Experiment gives unstrained B3Ru7 (P63mc) a volume of 11.37 Å³/atom (diffraction). PET-MAD-S 1.6 (machine-learned potential) predicts that B3Ru7 (P6_3mc) ((10-10) biaxial strain, ε = +2%) has a cell volume per atom of 11.6 Å³ per atom. PET-OMat-S (machine-learned potential) gives Al3Co3Ti2 (P-4m2) a bulk modulus B_0 of 144 GPa. LDA gives Li2O6SbTa (R3) a harmonic average of the effective mass of holes over crystal directions of 1.956 mₑ. MACE-MPA-0+D3(BJ) (machine-learned potential) gives La2GeBr2 (R-3m) (on the lattice of La2GeI2) a Voigt–Reuss–Hill shear modulus of 6.35 GPa, a VRH-averaged elastic modulus E of 15.92 GPa, a single-crystal elastic constant C11 of 50.02 GPa, a single-crystal elastic constant C12 of 17.16 GPa, a single-crystal elastic constant C13 of 1.46 GPa and a single-crystal elastic constant C33 of 5.72 GPa.